DFT results

With PBEsol, we obtain for LiMgBi intermetallic (P4/nmm) (remark: without LO-TO splitting) an ω_max(Γ) of 331 cm⁻¹.
Calculations on the mercury telluride HgTe (P6₃mc) with r²SCAN (remark: without LO-TO splitting) yield an ω_max(Γ) of 134 cm⁻¹. In the lab, HgTe (zinc blende, F-43m) shows a highest zone-centre phonon of 116 cm⁻¹ (film, 1.5 K, resonant Raman scattering).
Calculations on AlB2-type YB2 (P6/mmm) (+1% biaxial strain in the (0001) plane) with r²SCAN (remark: without LO-TO splitting) yield an ω_max(Γ) of 602 cm⁻¹.
With PBEsol, we obtain for wurtzite BAs (P6₃mc) (remark: without LO-TO splitting) an ω_max(Γ) of 701 cm⁻¹. Experiment gives BAs (zinc blende, F-43m) a highest zone-centre phonon of 697.7 cm⁻¹ (single crystal, Raman spectroscopy).